We ran MACE-MPA-0 (machine-learned potential) on CoIrSi2 (space group P2_1) and found that its average volume per atom is 12 A^3/atom. We ran SevenNet-l3i5 (machine-learned potential) on wurtzite MgO and found that its average volume per atom is 12 A^3/atom. When MgO (Fm-3m) is measured, the volume is 9.44 Å³/atom (diffraction). When SnSi2O6 (space group C2) is calculated with GGA-PBE, the average volume per atom is 15 A^3/atom. When InGa2AsP2 (space group Cc) is calculated with r²SCAN, the average volume per atom is 23 A^3/atom. We ran PBE+D3(BJ) on S2V (space group P-3m1) and found that its average volume per atom is 16 A^3/atom. When ordered Ge1.5Sn1.5N4 (space group P-6) is calculated with PET-OMat-S+D3(BJ) (machine-learned potential), the average volume per atom is 14 A^3/atom. We ran PET-OMat-S (machine-learned potential) on zinc blende SZn (space group F-43m) and found that its average volume per atom is 20 A^3/atom. In experiments on SZn (F-43m), the volume is 19.78 Å³/atom (diffraction). When GeLuScTiO6 (space group R3) is calculated with optB88-vdW, the average volume per atom is 13 A^3/atom. We ran SevenNet-l3i5 (machine-learned potential) on AsO8PY2 (space group I-4m2) and found that its average volume per atom is 13 A^3/atom. We ran LDA on ordered In0.5Ga0.5Sb (space group Pmn2_1) and found that its average volume per atom is 31 A^3/atom. We ran GGA-PBEsol on Ga2HgTe4 (space group I-42m) and found that its average volume per atom is 31 A^3/atom. When MgSiO3 (space group C2/m) is calculated with SevenNet-0 (machine-learned potential), the average volume per atom is 10 A^3/atom. When MgSiO3 (Pbca) is measured, the volume is 10.43 Å³/atom (diffraction). We ran r²SCAN on khatyrkite (Al2Cu) and found that its average volume per atom is 14 A^3/atom. In the lab, Al2Cu (I4/mcm) shows a volume of 14.96 Å³/atom (diffraction). When TiVO4 (space group Pnc2) is calculated with r²SCAN, the average volume per atom is 10 A^3/atom. We ran GGA-PBEsol on Zr4Si5Ge3 (space group Cm) and found that its average volume per atom is 17 A^3/atom. When Cu3Ni2 (space group C2/m) is calculated with MACE-MPA-0 (machine-learned potential), the average volume per atom is 12 A^3/atom.